Calculated properties

Compound & Space group & Case & Functional & Result & experimental value \\
\hline
(111)-oriented cubic YPt surface & Pm$\bar{3}$m, #221 & - & r2SCAN & surface energy γ 1.24 J/m² & - \\
LaPdBi & F-43m & (100) surface & r2SCAN & IP 3.58 eV & - \\
(010)-oriented marcasite-type CuSe$_2$ surface & - & - & r2SCAN & work function φ 5.20 eV & - \\
rhombohedral Ba$_2$Pt & R$\bar{3}$m, #166 & - & r2SCAN & volume per atom 46.0 Å³/atom & - \\
4H-SiC with aluminum doping of 10^20.5 cm⁻³ for a growth temperature of 2200 °C and an anion share of 1 & - & - & HSE06 defect energies in mass action & log₁₀ of the free-hole density n$_h$ in cm⁻³ 19.75; log10 of the compensating charge density in e/cm³ 18.23; supersaturation expressed as a chemical potential difference 0.206 eV & - \\
spinel ZnAl$_2$Se$_4$ & - & - & r2SCAN+rVV10 & mass density 4.92 g/cc; formation energy with respect to competing phases 25 meV per atom; cohesive energy per atom 3.81 eV atom⁻¹ & density 4.84 g/cm³ (spinel, high-pressure phase, made at 4.5 GPa and 400 C, X-ray density) \\
orthorhombic HfTeS & Pnma, #62 & - & r2SCAN & computed minimum direct band gap 0.59 eV & - \\
hexagonal ZrTa$_6$B$_{14}$ & P6/m, #175 & compare: mixture & PBEsol & GGA-PBEsol atomic volume 9.16 Å³/atom; PBEsol formation energy -0.772 eV atom⁻¹ & - \\
Pt4AgGe & P-1 & - & r2SCAN & magnetization M 0.00 Bohr magnetons per atom & - \\
K2ZnSi2O6 & C2221 & - & LDA & formation energy from the elements -2.66 eV atom⁻¹ & - \\
hexagonal Ti$_4$Sn$_3$C$_2$ & P$\bar{6}$m2, #187 & - & r2SCAN & volume per atom 16.1 Å³/atom & - \\
cristobalite-like GeSe2 & I-42d & - & HSE06 & computed minimum direct band gap 2.71 eV & GeSe2 (P21/c): band gap 2.5 eV (crystalline) \\
tetragonal PrZrGe & I4/mmm, #139 & - & r2SCAN+rVV10 & formation energy from the elements -0.77 eV atom⁻¹ & - \\
NdNiAl4 & Cmcm & - & r2SCAN & volume per atom 17.8 Å³/atom & - \\
tetragonal NbPtAu & P4/nmm, #129 & - & r2SCAN & mass density 16.14 g/cc; formation energy with respect to competing phases 31 meV per atom; cohesive energy per atom 5.62 eV atom⁻¹; density of states at the Fermi level 0.46 per eV per atom & - \\
rhombohedral ThOCl & R$\bar{3}$m, #166 & - & r2SCAN+rVV10 & mass density 7.18 g/cc; cohesive energy per atom 6.72 eV atom⁻¹ & - \\
(130)-oriented orthorhombic CsBO$_2$ surface & Cmc2$_1$, #36 & - & r2SCAN+rVV10 & surface energy γ 0.38 J/m² & - \\
bismuthinite (Bi$_2$S$_3$) & Pnma, #62 & H$_{i}$ & the study of a defect (r2SCAN+rVV10, against HSE06's band edges) & ΔH$_f$ of the defect at E$_F$ = E$_{VBM}$ + E$_g$/2 in its most favorable growth limit 0.53 eV & - \\
MgCdCl4 & P2/m & - & a hybrid's calculation of manganese's light (HSE06 ΔSCF on r2SCAN+U's structure, scaled to measurement) & photon energy of Mn(II) emission 1.88 eV & - \\
Ge, doped with 10^19.15 cm⁻³ B, grown at 475 °C & - & - & r2SCAN & log₁₀ of the free-hole density n$_h$ in cm⁻³ 19.15; acceptor depth 0.00697 eV; log10 of the solubility limit in cm⁻³ 17.02; supersaturation expressed as a chemical potential difference 0.408 eV & - \\
(221)-oriented CsCl-type ZrIr surface & - & - & r2SCAN & work function φ 3.53 eV & - \\
rhombohedral Ba$_3$Gd$_4$O$_9$ & R3, #146 & - & r2SCAN & volume per atom 17.7 Å³/atom & - \\
Ag2S & Cmcm & - & r2SCAN+rVV10 & mass density 7.09 g/cc; formation energy with respect to competing phases -46 meV per atom; cohesive energy per atom 3.25 eV atom⁻¹ & Ag2S (P21/c): cohesive energy 3.03 eV per atom (heats of formation); Ag2S (acanthite (Ag2S III, monoclinic), P21/c): density 7.248 g/cm³ (298 K, X-ray diffraction) \\
(101)-oriented monoclinic Nb$_5$Te$_2$S$_2$ surface & C2/m, #12 & - & learned potential, on a structure that it relaxed and DFT didn't & adsorption energy of atomic hydrogen with the structure optimized and evaluated by a machine-learning potential 0.02 eV; adsorption energy of atomic sulfur with the structure optimized and evaluated by a machine-learning potential -0.99 eV; ΔE$_{ads}$(H*) − ΔE$_{ads}$(S*) (MLFF energies, MLFF-optimised structures) 1.02 eV & - \\